First-principles data

Task: estimate the r2SCAN+rVV10 result for OsSbTe (P21/c).
Answer: bulk modulus K 137 GPa

Q: What does PBE give for K2S2O7 (Cm, No. 8)?
A: The ρ_calc is 2.05 g/cm³, the E_hull (compound itself excluded from the hull) is 50 meV per atom and the cohesion energy is 4.31 eV/atom.
Experiment gives K2S2O7 (C2/c) a density of 2.512 g/cm³ (298 K).

Q: What does r2SCAN+D4 give for P2NBr7 (Amm2)?
A: The formation enthalpy is -0.3 eV/atom.

Q: What does r2SCAN with spin-orbit coupling give for sulvanite-type Cu3TaTe4?
A: The spin-orbit split-off energy Δ_SO (r2SCAN) is 0.255 eV, the VBM spin splitting (r2SCAN) is 1 meV, the spin splitting at the bottom of the conduction band with the r2SCAN meta-GGA is 47 meV, the Rashba coupling strength α_R at the bottom of the conduction band in r2SCAN is 0.48 eV Å and the proportion of conduction band edge spin polarization along one axis, r2SCAN meta-GGA is 50 %.

Task: estimate the r2SCAN+U result for Fe2OF4 (P-1, No. 2).
Answer: atomic volume 11 Å3/atom

Q: What does r2SCAN give for Cu4TiTe4 (P-42m, No. 111)?
A: The ρ_calc is 6.19 g/cm³, the E_hull (compound itself excluded from the hull) is 24 meV per atom and the cohesion energy is 3.59 eV/atom.

Task: estimate the r2SCAN result for Ca2TiTaO6 (P21/c).
Answer: net spin moment 0.0 μB/atom

Task: estimate the an optimally tuned hybrid with spin-orbit coupling result for γ-Mg2GeO4.
Answer: calculated energy band gap 6.6 eV
Measurements on Mg2GeO4 (spinel, Fd-3m) find an optical gap of 5.1 eV (film, spectroscopic ellipsometry).

Q: What does PBE give for Ni2ZrSb (P63/mmc, No. 194)?
A: The ρ_calc is 8.49 g/cm³, the E_hull (compound itself excluded from the hull) is -15 meV per atom, the cohesion energy is 5.16 eV/atom and the Fermi-level density of states is 0.77 per eV per atom.

Q: What does HSEsol give for CaAl2Si2-type BaMg2As2 (P-3m1)?
A: The calculated energy band gap is 1.6 eV.

Task: estimate the r2SCAN result for Li3Sc3Ni2Pb3 (P3m1, No. 156).
Answer: atomic volume 18 Å3/atom

Q: What does HSE06 give for MgBe(SO4)2 (P-4, No. 81)?
A: The calculated smallest direct band-gap energy E_g,dir is 8.05 eV.

Task: estimate the r2SCAN result for ReF4 (Cmce, No. 64).
Answer: atomic volume 13 Å3/atom

Task: estimate the r2SCAN result for Ca10Mn2N7 (P-3m1, No. 164).
Answer: atomic volume 20 Å3/atom

Task: estimate the HSE06 result for ZnIn2S4 (Imma, No. 74).
Answer: calculated smallest direct band-gap energy E_g,dir 1.77 eV
In experiments on ZnIn2S4 (hexagonal, P63mc), the band gap is 2.4 eV (powder, UV-vis diffuse reflectance).

Task: estimate the r2SCAN result for LiTi2Se3 (R-3m, No. 166).
Answer: net spin moment 0.0 μB/atom

Task: estimate the r2SCAN result for Cu2IrO3 (C2/m).
Answer: formation enthalpy -0.6 eV/atom

Q: What does r2SCAN give for KAl(CO3)2 (R-3m, No. 166) (treated as non-magnetic)?
A: The bulk modulus K is 74 GPa.

Task: estimate the r2SCAN+rVV10 result for K5NaP2 (P-6m2).
Answer: atomic volume 32 Å3/atom

Task: estimate the r2SCAN result for Li4NiFe3O8 (C2, No. 5).
Answer: ρ_calc 4.55 g/cm³

Task: estimate the r2SCANh result for MoSiN2 (I-42d, No. 122).
Answer: calculated smallest direct band-gap energy E_g,dir 0.55 eV, ρ_calc 5.75 g/cm³ and E_hull (compound itself excluded from the hull) 511 meV per atom

Q: What does PBE give for TaNbB2 (Amm2, No. 38)?
A: The ρ_calc is 10.75 g/cm³, the E_hull (compound itself excluded from the hull) is -3 meV per atom, the cohesion energy is 7.72 eV/atom and the Fermi-level density of states is 0.24 per eV per atom.

Task: estimate the HSE06 result for K2MnI6 (P21/c, No. 14).
Answer: HSE06 band gap 0.15 eV

Task: estimate the r2SCAN result for TaReGe (Ima2, No. 46).
Answer: ρ_calc 15.62 g/cm³, E_hull (compound itself excluded from the hull) 116 meV per atom, cohesion energy 6.68 eV/atom and Fermi-level density of states 0.32 per eV per atom

Q: What does HSE06 give for BaSrOI2 (Ima2, No. 46)?
A: The calculated energy band gap is 4.1 eV.

Q: What does DD-r2SCANH with spin-orbit coupling give for KNbS2 (P63/mmc, No. 194)?
A: The smallest vertical gap relative to the band gap E_g, both from DD-r2SCANH is 0.37 eV.

Q: What does r2SCAN+D4 give for SbCl5 (C2/m, No. 12)?
A: The net spin moment is 0.0 μB/atom.

Q: What does r2SCAN+rVV10 give for Ba2V3O9 (P21)?
A: The calculated energy band gap is 1.2 eV.

Q: What does HSE06 give for lacroixite (NaAl(PO4)F)?
A: The calculated smallest direct band-gap energy E_g,dir is 7.75 eV.

Task: estimate the r2SCAN result for cubic perovskite CsCaF3 (Pm-3m, No. 221).
Answer: centroid of the occupied Cs p-projected density of states -4.29 eV and energy separation between the top of the Cs p band and the bottom of the next higher band 2.30 eV

Task: estimate the an optimally tuned hybrid with spin-orbit coupling result for SrCa3S4 (Pm-3m, No. 221).
Answer: calculated energy band gap 4.2 eV

Q: What does r2SCAN give for Ba2Sr2Ru2O9 (P321, No. 150)?
A: The net spin moment is 0.0 μB/atom.